DFT results

Nb2Ta (C2/m) by hybrid DFT (HSE06) -> transverse speed of sound in a polycrystal 1.975 km/s, elastic Debye temperature 254.1 K
MgZnSi2O6 (I222) by DFT (LDA) -> electron effective mass 0.50 m_e
Ti6BSi2 (#189) by r²SCAN+rVV10 -> formation energy -0.72 eV/atom
AlPt (#123) by r²SCAN+rVV10 -> calculated band gap 0.00 eV [lab value: AlPt (cubic chiral B20 (FeSi type), P213): band gap 0 eV (metallic, no gap)]